Calculations on PtPd2Mg [P4/mmm] with LDA yield a V/N of 14.5 Å³ per atom. Calculations on Al3Cu2Ir [Cmmm, no. 65] with r²SCAN yield a V/N of 13.1 Å³ per atom. With BEEF-vdW, we obtain for antimony trifluoride [Ama2, no. 40] a V/N of 18.1 Å³ per atom. Measurements on it find a volume of 16.76 Å³/atom (diffraction). With PET-OMat-S (machine-learned potential), we obtain for Ta2VRu3Co3Pt3 [P-1] a V/N of 13.9 Å³ per atom. With GGA-PBEsol, we obtain for LuPt [Cmcm, no. 63] a V/N of 20.3 Å³ per atom. With r²SCAN, we obtain for BiNbTi2 [P4/mmm, no. 123] a V/N of 18.9 Å³ per atom. With PET-OMat-S (machine-learned potential), we obtain for FeNbTi2V2 [C2/m, no. 12] (-3% (100) biaxial strain) a V/N of 14.8 Å³ per atom. Calculations on C4NbTaV2 [P2/m, no. 10] with PET-OMat-S (machine-learned potential) yield a V/N of 10.2 Å³ per atom.